First-principles data

Crystal	Space group	System	Method	Remark	Result	lab value
Zr2HfGeS8	C222, #21	-	LDA	doubtful: it includes the strain energy of another functional's geometry	formation energy -1.20 eV/atom	-
TlK2CsCl4	P2/m, #10	+0.5% isotropic strain within the (010) plane	PBEsol0	-	theoretical smallest direct gap 5.683 eV; median energy of the optical transitions 10.79 eV	-
GaNiW4S8	F-43m, #216	-	MACE-MPA-0 (machine-learned potential)	-	volume 17.4 Å³/atom	-
Mo	Im-3m	-	AM05	-	theoretical band gap 0.00 eV	band gap 0 eV (a metal, no gap)
CuTa	R-3m, #166	-	HSE06	doubtful: it includes the strain energy of another functional's geometry	formation energy 0.34 eV/atom	-
V2Ta Laves phase	Fd-3m, #227	-	MACE-MPA-0 (machine-learned potential)	-	bulk modulus 216 GPa	bulk modulus 194 GPa (C15, 298 K)
TiNb3CN3	P3m1	-0.8% biaxial strain in the (0001) plane	PBEsol	-	volume 10.4 Å³/atom	-
Cr8N	P42/mnm, #136	-	PET-OMat-S (machine-learned potential)	without LO-TO splitting	highest zone-center phonon frequency 712 cm-1	-
Sn2NiCu4Ag	Pmm2, #25	-3% strain along the [010] axis, no transverse cell relaxation	r²SCAN	-	theoretical band gap 0.00 eV	-
Ag3Ti2	I4/mmm, #139	pressure: 10 GPa	PET-OMat-S (machine-learned potential)	-	volume 16.2 Å³/atom	-
SrAu2GeS2Se2	P21212	-	r²SCAN	-	volume 26.2 Å³/atom	-
Hf6NO	P-3	+1% biaxial strain in the (0001) plane	r²SCAN	-	density of states within about 0.4 eV of the Fermi level 0.495 states/eV per atom; energy relative to the unstrained cell 3.334 meV/atom; mean in-plane stress, positive in tension 2.964 GPa	-
W2V5	I4/mmm, #139	-	PET-OMat-S (machine-learned potential)	-	volume 14.3 Å³/atom	-
Ti2MoSe2Te4	P3m1	-	r2SCAN+rVV10	-	density of states within about 0.2 eV of the Fermi level 0.454 states/eV per atom	-
C12H12N2Te2	P-1, #2	pressure: 6 GPa	HISS	-	theoretical smallest direct gap 2.014 eV; hole mass (harmonic mean over directions) 0.776 m_e	-
InZn2La4	R-3m, #166	-	HSE06	-	formation energy -0.30 eV/atom	-
WHfS3Se	R3m, #160	lattice fixed to that of TiWS3Se	SCAN+rVV10	-	theoretical band gap 0.00 eV	-
Ta3Ti	Fm-3m, #225	-	SevenNet-l3i5 (machine-learned potential)	-	shear modulus (Hill average) 15.73 GPa; Young's modulus (Hill average) 45.77 GPa; elastic constant C11 193.4 GPa; elastic constant C12 156.4 GPa; elastic constant C44 14.10 GPa; Poisson's ratio (Hill average) 0.455	-
monoclinic TaLaO4	P21/c, #14	-	B3LYP	-	theoretical smallest direct gap 5.393 eV	-
BiTeF	P3m1	-	TASK	-	onset of strong absorption (10 per μm) 2.786 eV; reflectance at 589 nm 29.56 %; refractive index at 589 nm 3.381; extinction coefficient at 589 nm 0.088; refractive index at 193 nm 1.179; extinction coefficient at 193 nm 2.531	-
SnGe3O8	C2/m, #12	-	LDA	-	theoretical smallest direct gap 1.567 eV	-
AlNaAs	C2/m, #12	-	PBEsol	-	formation energy -0.39 eV/atom	-
rutile SnO2	-	-	PBEsol	doubtful	static dielectric constant 12.3	static permittivity 14 (cassiterite, natural mineral grains)
CN	Pnnm	at 16 GPa	TASK	-	hole mass (harmonic mean over directions) 0.568 m_e	-
Na4NpO5	I4/m	-	PBEsol	-	volume 13.0 Å³/atom	volume 13.10 Å³/atom (298 K, diffraction)
Ni5Au3	Cmmm	-	SevenNet-0 (machine-learned potential)	-	shear modulus (Hill average) 35.62 GPa; Young's modulus (Hill average) 100.1 GPa; Poisson's ratio (Hill average) 0.405; longitudinal speed of sound in a polycrystal 4.054 km/s; transverse speed of sound in a polycrystal 1.624 km/s; elastic Debye temperature 229.5 K	-
TiSe2	R-3m, #166	+2.4% isotropic strain within the (0001) plane	r2SCAN+D3(BJ)	-	mean Fermi velocity 2.838 10⁵ m/s; energy relative to the unstrained cell 10.36 meV/atom; mean in-plane stress, positive in tension 3.075 GPa	-
SiGe	P-4m2, #115	-	r²SCAN	-	volume 21.3 Å³/atom	-
BaZn2Bi2	I4/mmm	-	WC	-	density of states within about 0.2 eV of the Fermi level 0.271 states/eV per atom	-
SnCu2SeS2	Cc, #9	-	PET-OMAD-S (machine-learned potential)	-	bulk modulus 70 GPa	-
Sn2In5	C2/m, #12	-	LDA	doubtful	density of states within about 0.2 eV of the Fermi level 0.450 states/eV per atom	-
SnGaAlZnLa	P4mm, #99	-	PBEsol	-	density of states within about 0.4 eV of the Fermi level 0.475 states/eV per atom	-